DFT results

| crystal | symmetry | system | method | remark | result | lab value |
|---|---|---|---|---|---|---|
| Ca4Pu3ZrN8 | R-3m, rhombohedral | - | DFT-r2SCAN | - | occupied N 2p band centre relative to the VBM -2.81 eV | - |
| MnP-type PtSi | - | - | PBE0 | - | formation energy -0.8 eV atom⁻¹ | formation enthalpy -120 kJ/mol (298.15 K) |
| GeO2 | Ama2, orthorhombic | at T = 300 K | DFT-r2SCAN | - | v_median of heat carriers along the axis of smallest κ 1.9 km s⁻¹ | - |
| TiV6Sn6 | P6/mmm | - | DFT-r2SCAN | - | magnetisation μ0M 0.024 T; spin polarization at EF 30 % | - |
| ZrFeP | Pnma, orthorhombic | - | DFT-r2SCAN | - | Néel temperature 567 K; Weiss constant θ 377 K | - |
| Rb6Co3Cl14 | P1, triclinic | - | r²SCAN+U+rVV10 | - | electron occupation of the 4p subshell per rubidium atom 6.0; occupied Rb 4p band centre relative to the VBM -8.90 eV; electron occupation of the 3d subshell per cobalt atom 7.0; occupied Co 3d band centre relative to the VBM -4.21 eV; electron occupation of the 3p subshell per chlorine atom 5.6; occupied Cl 3p band centre relative to the VBM -1.78 eV | - |
| CaCoN3 | C2/m, monoclinic | - | DFT-r2SCAN | - | root-mean-square displacement of nitrogen atoms along a at 298 K 0.112 Å; rms displacement of N along the b axis at 298 K 0.141 Å; rms displacement of N along c at 298 K 0.085 Å | - |
| MgAl2Se4 | R-3m, rhombohedral | - | HSE06 + SOC | - | electrical conductivity per relaxation time σ/τ of the undoped material at 900 K 2.9e-05 ×10¹⁸ per Ω m s | - |
| CaAl2O(BO3)2 | R-3c | O vacancy, site 6a at 0 0 0.25 | r²SCAN with HSE06 band edges | further charges may be stable | (2+/0) defect level above the top of the valence band 2.89 eV; (2+/0) defect level below the bottom of the conduction band 3.70 eV | - |
| Nb3VMn4 | P4/mmm, tetragonal | - | DFT-r2SCAN | - | energy above the hull (EAH) 76 meV per atom | - |
| Ag2In2TeS3 | C2 | - | r²SCAN+rVV10 and r²SCAN | - | effective mass of the hole polaron 0.52 m₀ | - |
| double perovskite Sr2NdTaO6 | - | Sr-on-Nd antisite defect, in the growth limit that most favours this defect | r²SCAN with HSE06 band edges | - | ΔHf (EF = E_VBM + Eg/2) -0.49 eV | - |